First-principles data

PBE gives Sr2HfRuO6 (P4/mmm) (-1.6% equibiaxial strain in (100)) a lattice constant c of 3.992 Å, a density of 7.024 g/cm³, a mean distance to the nearest neighbour of 2.156 Å, a shortest distance from Sr to its first shell of neighbours of 2.815 Å, a longest distance from Sr to its first shell of neighbours of 2.896 Å and a strain normal to the (100) plane of 1.237 %.
PBEsol gives CoNiCuAl (P4mm) (same cell size and shape as IrNiCuAl) a net magnetic moment of 0.4 μB per atom.
LDA predicts that MgAl2HfO6 (R32) has a formation energy of -3.3 eV per atom.
r²SCAN predicts that TeSe3 (P4/mmm) (remark: without LO-TO splitting) has a highest zone-center phonon frequency of 160 cm⁻¹.
WC predicts that SiGe5N8 (Pm) has a calculated smallest direct gap of 2.483 eV.
HSEsol predicts that chromium niobate (I-4m2) (+1% equibiaxial strain in (110)) has a calculated band gap of 1.9 eV. Experiment gives unstrained CrNbO4 (alloy, P42/mnm) a band gap of 2.39 eV (UV-vis diffuse reflectance).
PBE gives K2Pb2Se5 (C2/c) a calculated band gap of 0.9 eV.
PBE predicts that CoNi4Si10 (R-3m) (+1.5% [0001] uniaxial strain) has a density of states within about 0.4 eV of the Fermi level of 0.244 states/eV per atom, an energy relative to the unstrained cell of 1.970 meV/atom and a uniaxial stress, positive in tension of 3.228 GPa.